Calculated properties

When B2 AlNi (Pm-3m) (on the lattice of AlCu) is calculated with SCAN, the density of states within about 0.2 eV of the Fermi level is 0.435 states/eV per atom, the mean Fermi velocity is 7.191 10⁵ m/s and the largest spin moment on one atom is 0.000 μB.
We ran r2SCAN meta-GGA on Zr₅Nb₃ (Pm) (lattice fixed to that of Ti₅Nb₃) and found that its density of states within about 0.2 eV of the Fermi level is 0.958 states/eV per atom.
When Hf₃Ti₂N₅ (C2/m) is calculated with RPBE, the density of states within about 0.2 eV of the Fermi level is 0.396 states/eV per atom.
We ran DFT (PBEsol) on CoNiSi₄ (P4/mmm) ((001) biaxial strain, ε = -1%) and found that its density of states within about 0.2 eV of the Fermi level is 0.190 states/eV per atom, its energy relative to the unstrained cell is 1.485 meV/atom and its mean in-plane stress, positive in tension is -2.183 GPa.
We ran r2SCAN meta-GGA on Ti3Pd3Ga2B (Amm2) and found that its density of states within about 0.2 eV of the Fermi level is 0.651 states/eV per atom.
We ran r2SCAN+rVV10 on TiTaC₂ (Pmmn) and found that its density of states within about 0.2 eV of the Fermi level is 0.282 states/eV per atom.
We ran PBE+D3(BJ) on NbWS₃Se (P3m1) ((0001) biaxial strain, ε∥ = +2%, ε⊥ = 0) and found that its density of states within about 0.2 eV of the Fermi level is 0.463 states/eV per atom, its energy relative to the unstrained cell is 10.77 meV/atom and its mean in-plane stress, positive in tension is 4.769 GPa.
When Pt (Fm-3m) is calculated with r2SCAN meta-GGA, the density of states within about 0.2 eV of the Fermi level is 1.742 states/eV per atom, the mean Fermi velocity is 4.294 10⁵ m/s, the shear modulus (Hill average) is 54.00 GPa, the Young's modulus (Hill average) is 151.9 GPa, the elastic constant C11 is 331.7 GPa and the elastic constant C12 is 242.9 GPa. Experimentally, Pt (Fm-3m) has a shear modulus of 64 GPa (approximate, sample dependent), a Young's modulus of 172 GPa (fcc), a C11 of 347 GPa (fcc) and a C12 of 250.7 GPa (single crystal, 300 K).
When SrBiNO₂ (I4/mcm) is calculated with DFT (PBE) (remark: doubtful), the density of states within about 0.2 eV of the Fermi level is 0.387 states/eV per atom.
When NbPBr (P3m1) (on the lattice of NbAsBr) is calculated with LDA (VWN), the density of states within about 0.2 eV of the Fermi level is 1.029 states/eV per atom and the mean Fermi velocity is 2.519 10⁵ m/s.
When lithium osmate (LiOsO₃) (R3̄c) ((0001) biaxial strain, ε∥ = +3%, ε⊥ = 0) is calculated with r2SCAN meta-GGA, the density of states within about 0.2 eV of the Fermi level is 0.573 states/eV per atom, the energy relative to the unstrained cell is 23.67 meV/atom and the mean in-plane stress, positive in tension is 11.86 GPa.
When CoPt₂Cu (P6̄m2) is calculated with r2SCAN meta-GGA, the density of states within about 0.2 eV of the Fermi level is 0.854 states/eV per atom, the mean Fermi velocity is 4.437 10⁵ m/s, the spin polarisation near the Fermi level is -56.68 % and the largest spin moment on one atom is 2.180 μB.
When Zr₂NbO₆ (P3̄m1) is calculated with LAK, the density of states within about 0.2 eV of the Fermi level is 0.669 states/eV per atom.
When CdSnSb2 (R3m) (+1.5% uniaxial strain along [1-100], other dimensions held) is calculated with DFT-LDA, the density of states within about 0.2 eV of the Fermi level is 0.217 states/eV per atom, the mean Fermi velocity is 4.611 10⁵ m/s, the energy relative to the unstrained cell is 1.651 meV/atom and the uniaxial stress, positive in tension is 1.015 GPa.
We ran rev-vdW-DF2 on CdCu3S4 (P4mm) (on the lattice of CdSn3S4) and found that its density of states within about 0.2 eV of the Fermi level is 0.593 states/eV per atom.
When Ag₄CuInSn₂ (Pm) ((010) biaxial strain, ε = -3%) is calculated with DFT (PBEsol), the density of states within about 0.2 eV of the Fermi level is 0.319 states/eV per atom and the mean in-plane stress, positive in tension is -2.586 GPa.
We ran DFT (PBE) on Y₂PCl₃ (P4/mmm) ((100) biaxial strain, ε = -3%) and found that its density of states within about 0.2 eV of the Fermi level is 0.211 states/eV per atom, its energy relative to the unstrained cell is 26.12 meV/atom and its mean in-plane stress, positive in tension is -5.562 GPa.
We ran r2SCAN meta-GGA on ScRu (Pm3̄m) (lattice fixed to that of ScPt) and found that its density of states within about 0.2 eV of the Fermi level is 0.933 states/eV per atom, its mean Fermi velocity is 5.131 10⁵ m/s, its shear modulus (Hill average) is 44.57 GPa, its Young's modulus (Hill average) is 117.4 GPa, its elastic constant C11 is 202.7 GPa and its elastic constant C12 is 59.24 GPa. In experiments on unstrained ScRu (B2, Pm-3m), the Young's modulus is 155 GPa.
We ran r2SCAN+rVV10 on Ba₃Hf₃Al₂P₂ (P4̄m2) and found that its density of states within about 0.2 eV of the Fermi level is 1.344 states/eV per atom.
We ran AM05 on an isolated sheet of MoTiSe₄ and found that its density of states within about 0.2 eV of the Fermi level is 0.588 states/eV per atom.
When Sn₂PbSi₅ (Cmm2) ((001) biaxial strain, ε∥ = +2%, ε⊥ = 0) is calculated with DFT (PBEsol), the density of states within about 0.2 eV of the Fermi level is 0.084 states/eV per atom, the energy relative to the unstrained cell is 8.549 meV/atom and the mean in-plane stress, positive in tension is 2.624 GPa.
We ran DFT-LDA on alpha-elemental iron and found that its density of states within about 0.2 eV of the Fermi level is 0.975 states/eV per atom, its mean Fermi velocity is 3.988 10⁵ m/s, its spin polarisation near the Fermi level is 45.05 % and its largest spin moment on one atom is 2.182 μB. In the lab, it shows an ordered moment of 2.2 μB (for Fe, neutron scattering).
When PdInSn₂ (P3̄m1) ((101̄0) biaxial strain, ε∥ = +2.4%, ε⊥ = 0) is calculated with revPBE, the density of states within about 0.2 eV of the Fermi level is 0.414 states/eV per atom and the mean Fermi velocity is 7.364 10⁵ m/s.
We ran optB86b-vdW on ZrHfC2 (R-3m) and found that its density of states within about 0.2 eV of the Fermi level is 0.147 states/eV per atom.